DFT results

crystal	space group	system	method	remark	result	experiment
monoclinic CsHfLi₂RbSe₄	P2	-	optB86b-vdW	doubtful: it includes the strain energy of another functional's geometry	ΔH_mix relative to Cs₂Li₂HfSe₄ (C222) and Rb₂Li₂HfSe₄ (C222) 2.011 meV/atom	-
cubic tin dioxide	Pa3̄	-	HISS	-	volume 11 Å3/atom	SnO2 (P42/mnm): volume 11.92 Å³/atom (diffraction)
elpasolite Cl₆Cs₂LuNa	-	-	HSE06	-	computed Eg 6.7 eV	-
In2TeS5	P1	-	PET-OMAD-S (machine-learned potential)	-	VRH shear modulus G 10.27 GPa; VRH Young's modulus 26.21 GPa; Poisson's ratio (Voigt–Reuss–Hill average) 0.276; polycrystalline longitudinal sound velocity 2.913 km/s; polycrystalline shear wave velocity 1.621 km/s; elastic-constant Debye temperature TD 178.1 K	-
rhombohedral ordered Sc₀.₅Al₀.₅N	R3̄m	ε_[112̄0] = -1.6%, uniaxial	r2SCAN	-	minimum optical phonon frequency ω_min at the Γ point (imaginary modes negative) 216.4 1/cm; directionally averaged lattice thermal conductivity κL at 300 K 28.80 W m⁻¹ K⁻¹; phonon thermal conductivity κph in the plane normal to c at 300 K 28.69 W m⁻¹ K⁻¹; lattice thermal conductivity κL along c at 300 K 29.03 W m⁻¹ K⁻¹; direction-averaged lattice contribution to the thermal conductivity at 300 K with every element isotopically pure 28.81 W m⁻¹ K⁻¹	-
SrRhGe3	I4mm	at 7.5 GPa	SevenNet-0 (machine-learned potential)	-	minimum optical phonon frequency ω_min at the Γ point (imaginary modes negative) 52.68 1/cm	-
MgLa2SiO6	R-3	-	r2SCAN	-	lattice parameter a 5.399 angstrom; lattice constant c 13.14 angstrom; density ρ 6.399 g/cm³; mean NN distance 1.961 angstrom	-
tetragonal AgInS₄Si	I4̄	-	DD-r2SCANH	-	computed Eg 3.3 eV	-
orthorhombic Ba₂O₃Zn	Immm	-	MACE-MPA-0 (machine-learned potential)	-	heat of formation -2.2 eV atom⁻¹	-
rhombohedral Hf₃S₃Se₂Te	R3	-	PET-OMAD-S+D3(BJ) (machine-learned potential)	-	VRH shear modulus G 30.37 GPa; VRH Young's modulus 73.29 GPa; elastic stiffness coefficient c11 113.2 GPa; elastic stiffness coefficient c12 21.73 GPa; elastic stiffness coefficient c13 15.63 GPa; elastic stiffness coefficient c33 60.32 GPa	-
tetragonal CdCl₂F₂Rb₂	I4/mmm	-	r2SCAN	-	lattice parameter a 4.585 angstrom; lattice constant c 15.81 angstrom; density ρ 3.919 g/cm³; mean NN distance 2.581 angstrom; shortest Cd nearest-neighbour distance 2.293 angstrom; distance from Cd to its farthest first-shell neighbor 2.558 angstrom	-
tetragonal Cu₂LaLuO₂Se₂	P4mm	ε_[100] = -1.6%, uniaxial	PBEsol	doubtful	static relative permittivity 21	-
tetragonal CdLiPTe₄	I4̄	ε_[110] = -0.8%, uniaxial	r2SCAN+rVV10	-	computed lowest direct bandgap 1.376 eV	-
monoclinic Ag₂CdGeS₂Te₂	C2	-	PBEsol	-	volume 26 Å3/atom	-
tetragonal InPt₂SbTi₂	I4̄2d	-	vdW-DF3-opt2	-	volume 20 Å3/atom	-
tetragonal AgAuSc	I4mm	-	BEEF-vdW	without LO-TO splitting	maximum zone-center phonon frequency (no LO-TO splitting) 201 1/cm	-
hexagonal AcKTe₂	P6₃/mmc	-	r2SCAN+D4+SOC	-	heat of formation -1.7 eV atom⁻¹	-
rhombohedral BaBiBrCa	R3̄m	-	r2SCAN	without LO-TO splitting	maximum zone-center phonon frequency (no LO-TO splitting) 170 1/cm	-
rhombohedral niobium ditelluride	R3m	-	r2SCAN+rVV10	without LO-TO splitting	maximum zone-center phonon frequency (no LO-TO splitting) 237 1/cm	NbTe2 (monoclinic distorted 1T, C2/m): highest zone-centre phonon 254.1 cm⁻¹ (Raman spectroscopy)
tetragonal PPdSr	I4₁md	ε_[100] = -1.5%, uniaxial	HSE12	-	DOS near EF (about ±0.2 eV) 0.310 states/eV per atom; E_strain 1.483 meV/atom; uniaxial normal stress (compression negative) -1.400 GPa	-
monoclinic GeSe₆Sn₂	C2/m	-	rVV10	-	volume 26 Å3/atom	-
In3GaAl2N6	P3m1	-	PBEsol	-	elastic stiffness coefficient c13 96.87 GPa; elastic stiffness coefficient c33 320.1 GPa; elastic stiffness coefficient c44 59.36 GPa; Poisson's ratio (Voigt–Reuss–Hill average) 0.302; empirically estimated Vickers hardness 10.97 GPa; polycrystalline longitudinal sound velocity 6.622 km/s	-
delafossite CuLaO₂	-	+1.2% (0001) biaxial strain	r2SCAN	-	volume 18 Å3/atom	unstrained CuLaO2 (R-3m): volume 18.10 Å³/atom (diffraction)
orthorhombic AuCu	Pmmn	-	optB88-vdW	doubtful: it relaxed to a cell whose proportions differ from the given one's by over 8%	DOS near EF (about ±0.2 eV) 0.277 states/eV per atom; average vF 9.756 10⁵ m/s	-
MgAlGaSnAs4	I-4	-	HISS	-	minimum optical phonon frequency ω_min at the Γ point (imaginary modes negative) 82.99 1/cm	-
monoclinic O₈Sc₃Y	Cm	+0.8% (010) biaxial strain	PBEsol	-	computed lowest direct bandgap 3.520 eV	-
trigonal MnRu₂Sc₂Sn	P3̄m1	-	AM05	-	magnetic moment per atom 0.5 μB/atom	-
tetragonal HfLiZnZr	P4mm	-	optB88-vdW	-	volume 18 Å3/atom	-
Sc4As3Te	Cmmm	-	r2SCAN	-	density ρ 5.098 g/cm³; mean NN distance 2.735 angstrom; lattice parameter a 7.906 angstrom; lattice parameter b 11.15 angstrom; lattice constant c 3.933 angstrom; average distance from As to its 6 nearest neighbors 2.754 angstrom	-
monoclinic GaSe₅SrTa	C2/c	-	TM	-	heat of formation -0.9 eV atom⁻¹	-
orthorhombic AlV₂Zn₅	C222	-	PBEsol	without LO-TO splitting	maximum zone-center phonon frequency (no LO-TO splitting) 295 1/cm	-
cubic ordered Mg₀.₂₅Zn₀.₇₅O	P4̄3m	pressurized to 2 GPa	TASK	-	computed Eg 2.8 eV	Mg0.25Zn0.75O (alloy, wurtzite, P63mc): band gap 3.8 eV (film, 300 K, optical absorption)